{"compound": "Pb₃Se₄", "space_group": "No. 55", "method": "DFT (r2SCAN)", "formation energy per atom [eV atom⁻¹]": -0.43}
{"compound": "VWTi₂C₄", "space_group": "No. 166", "method": "MACE-MPA-0 (machine-learned potential)", "formation energy per atom [eV atom⁻¹]": -0.59}
{"compound": "SrMgZnSi₂", "space_group": "No. 131", "method": "TM", "formation energy per atom [eV atom⁻¹]": -0.34}
{"compound": "ZrCu₆Al", "space_group": "No. 123", "method": "DFT (PBEsol)", "formation energy per atom [eV atom⁻¹]": -0.06}
{"compound": "VZnCd₂In₃", "space_group": "No. 12", "method": "hybrid DFT (HSE06)", "formation energy per atom [eV atom⁻¹]": 0.14}
{"compound": "V₄Ga₂GeC", "space_group": "No. 164", "method": "rMS-RPBEl", "remark": "doubtful: it includes the strain energy of another functional's geometry", "formation energy per atom [eV atom⁻¹]": -0.34}
{"compound": "Au₇Cu₂", "space_group": "No. 162", "method": "SevenNet-l3i5 (machine-learned potential)", "formation energy per atom [eV atom⁻¹]": 0.00}
{"compound": "ZnB4O7", "space_group": "Cmcm", "method": "DFT (PBEsol)", "formation energy per atom [eV atom⁻¹]": -2.36}
{"compound": "Y₃PSb₂", "space_group": "No. 164", "method": "DFT (PBEsol)", "formation energy per atom [eV atom⁻¹]": -1.34}
{"compound": "Ti₄WN₅", "space_group": "No. 139", "method": "MACE-MPA-0 (machine-learned potential)", "formation energy per atom [eV atom⁻¹]": -1.44}
{"compound": "C3H7NO2", "space_group": "P-1", "method": "vdW-DF2", "remark": "doubtful: it includes the strain energy of another functional's geometry", "formation energy per atom [eV atom⁻¹]": -0.47, "measured": "formation enthalpy = -517.1 kJ/mol"}
{"compound": "Li₅BiO₅", "space_group": "No. 12", "method": "DFT-LDA", "formation energy per atom [eV atom⁻¹]": -1.87}